Q: What does LDA give for CsTl$_2$NbTe$_3$Se (Cm, no. 8) (remark: doubtful: it includes the strain energy of another functional's geometry)?
A: The ΔH$_{mix}$ relative to CsTl$_2$NbTe$_4$ (I-42m) and CsTl$_2$NbSe$_4$ (I-42m) is -3.735 meV/atom.

Task: estimate the vdW-DF3-opt2 result for the (010) surface of KNa2P (Pmmn) (12.8 Å film).
Answer: E$_{vac}$ − E$_{VBM}$ 2.9 eV

Task: estimate the PET-OMAD-S (machine-learned potential) result for CuGe2PdSr (I-4m2).
Answer: elastic stiffness coefficient c$_{44}$ 40.09 GPa, ν$_{VRH}$ 0.302, polycrystalline longitudinal sound velocity 4.248 km s⁻¹, shear sound speed (polycrystalline) 2.263 km s⁻¹ and Θ$_D$ (elastic) 283.4 K

Task: estimate the r²SCAN+rVV10 result for the (110) surface of CoNiCu3 (I4mm) (5.3 Å film).
Answer: net spin moment 0.5 μB/atom

Q: What does HSE06 give for Ti$_{\mathrm{Fe}}$ in monoclinic FeAsO$_4$ (P2$_1$/c, no. 14) (1 out of 8) (remark: not the ground state; doubtful: it includes the strain energy of another functional's geometry)?
A: The substitutional energy is -3.5 eV.

Task: estimate the r²SCAN+SOC result for ordered Mg$_{0.4}$Cd$_{0.6}$Se$_{0.4}$Te$_{0.6}$ (Cm, no. 8).
Answer: m$_e$* 0.14 m_0

Task: estimate the vdW-DF-cx result for the L12 ZrPt$_3$ (111) surface (Pm-3m, no. 221) (4.6-Å-thick slab).
Answer: work function Φ 5.0 eV

Q: What does optB88-vdW give for neutral H$_{\mathrm{i}}$ in lithium titanium nitride Li$_2$TiN$_2$ (P-3m1, no. 164) (45 atoms per supercell)?
A: The theoretical gap between the highest occupied and lowest unoccupied levels is 0.000 eV.

Task: estimate the PBEsol result for neutral Si$_{\mathrm{Ge}}$ (site 5 of 5) in ordered Si$_{0.5}$Ge$_{2.5}$N$_4$ (Pm, no. 6) (vs. pure elements, 28 atoms/cell).
Answer: E$_{form}$ -2.4 eV

Q: What does PBEsol give for a sheet of HfZr3S8 (P2/m) (2 layers)?
A: The CBM depth below vacuum is 5.4 eV.

Task: estimate the r2SCAN result for the (110) surface of Ta-Fe compound Ta$_5$Fe (P4/mmm, no. 123) (4.5-Å-thick slab).
Answer: net spin moment 0.1 μB/atom

Experimentally, undoped Si3N4 (amorphous) has a band gap of 5.0 eV (298 K).
Task: estimate the B3PW91 result for Pb$_{\mathrm{Si}}$ in beta-Si$_3$N$_4$ (P6$_3$/m, no. 176) (4.17% Pb doping).
Answer: theoretical largest spacing between adjacent energy levels near the Fermi level 4.584 eV and theoretical gap between the highest occupied and lowest unoccupied levels 4.584 eV

Q: What does PBEsol give for the (10-10) surface of Ti3Ir2In3 (P-62m) (12.6 Å film)?
A: The work function Φ is 4.2 eV.

Q: What does LDA give for the (11-20) surface of Ir-Pd compound IrPd$_5$ (P-6m2, no. 187) (6.8-Å-thick slab)?
A: The theoretical VBM–CBM gap is 0.0 eV.

Q: What does r²SCAN+SOC give for neutral V$_{\mathrm{Mg}}$ in Mg-Au-Cu compound MgAu$_5$Cu$_4$ (P4/mmm, no. 123) (vs. pure elements, 40 atoms/cell) (remark: doubtful: it includes the strain energy of another functional's geometry)?
A: The E$_{form}$ is 2.0 eV.

Task: estimate the r²SCAN+rVV10 result for Sn$_3$S$_3$Se$_2$Te (Cm, no. 8).
Answer: theoretical VBM–CBM gap 0.3 eV

Q: What does r2SCAN give for Pb$_{\mathrm{Pd}}$ in Pd$_2$TeSe$_6$ (P-31m, no. 162) (1 out of 6)?
A: The a is 6.997 Å, the cell length c is 5.114 Å, the ⟨d⟩ from the doped site to its 6 NNs is 3.134 Å and the relative change in mean atomic volume is 9.770 %.

Task: estimate the PBEsol result for the (100) surface of La-Zn-In compound La$_6$ZnIn (I4/mmm, no. 139) (7.9-Å-thick slab).
Answer: DOS within ~0.2 eV of E$_F$ 1.202 states/eV per atom

Task: estimate the PBEsol result for the (110) surface of Ag-In-Bi compound AgInBi (F-43m, no. 216) (4.8-Å-thick slab).
Answer: theoretical VBM–CBM gap 0.0 eV

Q: What does rev-vdW-DF2 give for ZrW2MoSe7S (Pm)?
A: The DOS within ~0.4 eV of E$_F$ is 0.331 states/eV per atom and the ΔH$_{mix}$ relative to ZrW$_2$MoS$_8$ (Pmm2) and ZrW$_2$MoSe$_8$ (Pmm2) is 7.543 meV/atom.

Q: What does r²SCAN+SOC give for the (110) surface of Pt-Pd-Zn compound PtPdZn$_4$ (C2/m, no. 12) (13.4-Å-thick slab)?
A: The DOS within ~0.2 eV of E$_F$ is 0.315 states/eV per atom.

Q: What does WC give for Zn$_{\mathrm{Al}}$ in Ni-Cu-Al compound NiCuAl$_2$ (Fm-3m, no. 225) (1 out of 16) (remark: doubtful: it includes the strain energy of another functional's geometry)?
A: The substitutional energy is 0.2 eV.

Task: estimate the rVV10 result for the vanadium molybdenum niobium sulfide VMoNbS$_6$ (Cm, no. 8).
Answer: E$_f$ -1.0 eV atom⁻¹

Measurements on undoped BP (F-43m) find a band gap of 2.0 eV (300 K).
Q: What does r2SCAN give for Sn$_{\mathrm{B}}$ in wurtzite BP (2.78% Sn doping)?
A: The theoretical largest spacing between adjacent energy levels near the Fermi level is 1.128 eV and the theoretical gap between the highest occupied and lowest unoccupied levels is 0.000 eV.